1. ordered CaS₀.₇₅Se₀.₂₅ (P4/mmm), at 1.5 GPa: DFT (r2SCAN) (V − V0)/V0 -2.386 %
2. Zr3NiO (Cmcm), -1% biaxial strain in the (001) plane: DFT (r2SCAN) (remark: without LO-TO splitting) ω_max(Γ) 436 cm-1
3. ordered Ba₁.₅Ca₀.₅IrAgN (Fmmm): hybrid DFT (HSE06) calculated band gap Eg 0.00 eV
4. BeHg3TeS3 (R3m), -1.6% uniaxial strain along [1-100]: DFT-PBEsol (remark: without LO-TO splitting) ω_max(Γ) 513 cm-1
5. TaNb₂MoP₄ (P3m1): PET-OMAD-S (machine-learned potential) C44 175.4 GPa, isotropic Poisson ratio (VRH) 0.264, polycrystalline P-wave velocity 6.411 km s⁻¹, polycrystalline shear wave velocity 3.632 km s⁻¹, Debye temperature (elastic) 486.4 K
6. B19 TiPt (Pmma), ε_biax = +2% in the (001) plane, all other strains zero: hybrid DFT (HSE06) DOS near EF (about ±0.2 eV) 0.694 states/eV per atom, average Fermi velocity 4.094 10⁵ m/s, strain-induced change in total energy 18.81 meV per atom, average in-plane stress (σxx + σyy)/2 (tensile > 0) 9.249 GPa
7. TiRhCuSn (F-43m): DFT-PBEsol lowest optical phonon frequency at Γ (imaginary shown as negative) 107.4 cm-1
8. YAu₂Si₂ (I4/mmm): DFT-PBEsol atomic volume 18.0 Å3/atom
9. Sc₂S₂Te (Immm), +4.5% (100) biaxial strain: DFT-PBEsol lowest optical phonon frequency at Γ (imaginary shown as negative) 49.49 cm-1
10. silicon (Ia3̄), at 2 GPa: DFT-PBEsol K0 100 GPa [observed: Si (Si-III (bc8), Ia-3): bulk modulus 117 GPa (pressure derivative fixed at 5, compression)]
11. Zn₄La (I4/mmm): DFT (r2SCAN) formation energy per atom -0.29 eV per atom [observed: Zn4La (Cmcm): formation enthalpy -162 kJ/mol (powder, 298 K, solution calorimetry in liquid tin)]
12. AgPdSn (Amm2): hybrid DFT (HSE06) calculated band gap Eg 0.00 eV